Calculated properties

[DFT (r2SCAN)] orthorhombic MgV2O4(OH)2 [Pnma, orthorhombic]: mean atomic volume = 9 Å3/atom
[r2SCAN+U] rhombohedral LaGaO3 [R-3c, rhombohedral]: mean atomic volume = 12 Å3/atom [experiment: volume 11.91 Å³/atom (diffraction)]
[r2SCAN+rVV10] monoclinic NaGaGe2Se6 [Cc, monoclinic]: mean atomic volume = 27 Å3/atom
[r2SCAN+rVV10] HgZn2Be2S5 [Cmc21]: mean atomic volume = 18 Å3/atom
[DFT (r2SCAN)] monoclinic CaHf2Ti2N5 [C2/m, monoclinic]: mean atomic volume = 11 Å3/atom
[DFT (r2SCAN)] monoclinic CuAl3TeS4 [C2, monoclinic]: mean atomic volume = 22 Å3/atom
[r2SCAN+rVV10] orthorhombic Pd7PtIn2Al2 [Pmm2, orthorhombic]: mean atomic volume = 15 Å3/atom
[DFT (r2SCAN)] orthorhombic Y2HfS5 [Pbam, orthorhombic]: mean atomic volume = 21 Å3/atom [experiment: Y2HfS5 (Pnma): volume 19.96 Å³/atom (diffraction)]
[DFT (r2SCAN)] Li3PaS4 [P2/c]: mean atomic volume = 19 Å3/atom
[r2SCAN+rVV10] monoclinic Ag12TcAs3Se16 [Cm, monoclinic]: mean atomic volume = 25 Å3/atom
[r2SCAN+rVV10] PbSiO3 [P2/c]: mean atomic volume = 15 Å3/atom [experiment: volume 14.79 Å³/atom (diffraction)]
[DFT (r2SCAN)] BaCaH4 [P21/c]: mean atomic volume = 15 Å3/atom